Bi1 K1 Mg1 [P4/nmm, tetragonal], +0.75% shear, axes [100] and [001] / r2SCAN0 / calculated min. direct gap 1.870 eV [measured: unstrained Bi1 K1 Mg1 (P4/nmm): band gap = 0.02 eV (single crystal, 5.2 K, scanning tunnelling spectroscopy)]
orthorhombic perovskite RbNbO3 / GW (G₀W₀@PBE) / calculated energy band gap 3.5 eV
Ge2 Nb1 O6 Sc1 [Amm2, orthorhombic], -3% (001) biaxial strain / DFT-PBE / ΔE vs. the undeformed cell 14.78 meV per atom / average in-plane stress (tensile positive) -5.549 GPa
Pb5 Si2 Sn1 [P3m1, trigonal] / DFT-PBE / mass density 6.915 g/cm³ / average nearest-neighbor distance ⟨d_NN⟩ 2.754 angstrom / length of lattice vector a 4.655 angstrom / cell parameter along the c axis 15.50 angstrom / mean distance between the lead site and the 4 closest atoms 2.940 angstrom
Ca1 Mn1 O2 [R-3m, rhombohedral], keeping the EuMnO2 lattice / DFT-PBE / max. atomic spin moment m_s 4.472 μ_B
γ-HMnO2 [P21/c], at 16 GPa / MS2 / magnetization M 0.0 μB per atom
As1 Li3 O4 [I4/mmm, tetragonal] / DFT-HSE06 / calculated energy band gap 3.1 eV
B2 Co1 Fe1 Ni2 [Fmm2, orthorhombic], +1.5% shear, axes [100] and [010] / DFT (LDA) / mean density of states in a window of roughly ±0.2 eV centred on E_F 0.873 states/eV per atom / spin polarization around the Fermi energy -40.50 % / max. atomic spin moment m_s 2.223 μ_B
O2 Ti1 [P42/nmc, tetragonal] / vdW-DF-cx / average volume per atom 10 A^3/atom [measured: O2 Ti1 (P42/mnm): volume = 10.41 Å³/atom (diffraction)]
ordered MoS0.5Se0.5Te [P-6m2, hexagonal], ordered, space group P-6m2, 0% unlike pairs / DFT-r2SCAN (remark: doubtful: it includes the strain energy of another functional's geometry) / energy difference ΔE with respect to the P3m1 ordered configuration 2.513 meV per atom
trigonal Se [P3221, trigonal], ε_[11-20] = -1.5%, uniaxial / GLLB-SC / electron effective mass m* 0.22 m_0
L21-TiNi2Al / PW91 (remark: without LO-TO splitting) / highest phonon wavenumber at q = 0 (without LO–TO splitting) 310 cm^-1
Al1 Sc2 Zn1 [P4/mmm, tetragonal] / DFT-PBE / mean density of states in a window of roughly ±0.2 eV centred on E_F 0.628 states/eV per atom / ⟨v_F⟩ 3.251 10⁵ m/s
Cl6 Fe1 Sc1, two-dimensional crystal / rSCAN / IP 8.0 eV
HfZrO4 [Pc], +0.75% biaxial strain in the (100) plane / DFT-PBE / length of lattice vector a 5.138 angstrom / b-axis length 5.255 angstrom / cell parameter along the c axis 5.392 angstrom / mass density 7.721 g/cm³ / average nearest-neighbor distance ⟨d_NN⟩ 2.090 angstrom / minimum first-shell distance around O 2.052 angstrom
MgSbF5 [P21/c], +0.8% biaxial strain in the (010) plane / DFT-PBE (remark: doubtful) / direction-averaged hole mass m_h (harmonic mean) 3.140 m_0
Nb1 Ti1 [R-3m, rhombohedral] / DFT-PBEsol / mean density of states in a window of roughly ±0.2 eV centred on E_F 1.584 states/eV per atom / ⟨v_F⟩ 4.063 10⁵ m/s / relative energy E_rel (reference: P3m1 structure) 18.73 meV per atom
ordered Cd0.2Hg0.4Zn0.4S [Imm2, orthorhombic] / mBJ / direction-averaged hole mass m_h (harmonic mean) 0.554 m_0
ordered Al0.5Ga0.5P [P-4m2, tetragonal], ε_[110] = -0.75%, uniaxial / DFT-PBE / length of lattice vector a 3.888 angstrom / cell parameter along the c axis 5.513 angstrom / mass density 3.161 g/cm³ / average nearest-neighbor distance ⟨d_NN⟩ 2.381 angstrom / minimum first-shell distance around Al 2.380 angstrom / largest Al–ligand distance in the first coordination shell 2.380 angstrom
ordered Al0.25Ga0.75Sb [P-43m, cubic], ε_[111] = +2.4%, uniaxial / DFT-PBE / ΔE vs. the undeformed cell 4.195 meV per atom / uniaxial normal stress (compression negative) 1.947 GPa
ordered Si1.5Ge1.5N4 [R3, rhombohedral], ε_[0001] = +1.5%, uniaxial / DFT-HSE06 / calculated min. direct gap 4.489 eV
Au1 In1 S1 Te1 [R3m, rhombohedral] / DFT-PBE / length of lattice vector a 4.345 angstrom / mass density 6.623 g/cm³ / average nearest-neighbor distance ⟨d_NN⟩ 2.573 angstrom
O8 Ti3 V1 [P-4m2, tetragonal] / DFT-PBE (remark: doubtful) / mean density of states in a window of roughly ±0.4 eV centred on E_F 0.236 states/eV per atom / spin polarization around the Fermi energy 92.47 %
Ti2Al3C4 [P63/mmc] / DFT-r2SCAN / average volume per atom 11 A^3/atom